FeSi2 (space group Cmce), under 6 GPa pressure
functional: DFT-r2SCAN
cell volume per atom: 11.9 Å³ per atom
experiment: FeSi2 (Cmce) at ambient pressure: volume 12.54 Å³/atom (diffraction)

RbCdSbCl6 (space group P312), (0001) biaxial strain, ε = +2.4%
functional: MACE-MPA-0 (machine-learned potential)
cell volume per atom: 35.2 Å³ per atom

GaS (space group R-3m), +2.4% uniaxial strain along [11-20]
functional: r2SCAN+D3(BJ)
cell volume per atom: 21.8 Å³ per atom
experiment: unstrained GaS (P63/mmc): volume 21.57 Å³/atom (diffraction)

fcc Ar (space group Fm-3m)
functional: HSE06+D3
cell volume per atom: 42.6 Å³ per atom

SrCuAs (space group P63/mmc)
functional: vdW-DF-C09
cell volume per atom: 21.7 Å³ per atom

CaPb2S3 (space group I4/mmm)
functional: DFT-r2SCAN
cell volume per atom: 25.7 Å³ per atom

ZrAgZn2 (space group Fm-3m)
functional: PET-OMat-S (machine-learned potential)
cell volume per atom: 17.0 Å³ per atom

Ge3Bi2Te6 (space group R3m), -0.75% uniaxial strain along [11-20]
functional: r2SCAN+rVV10
cell volume per atom: 30.4 Å³ per atom
experiment: unstrained Ge3Bi2Te6 (R3m): volume 28.37 Å³/atom (diffraction)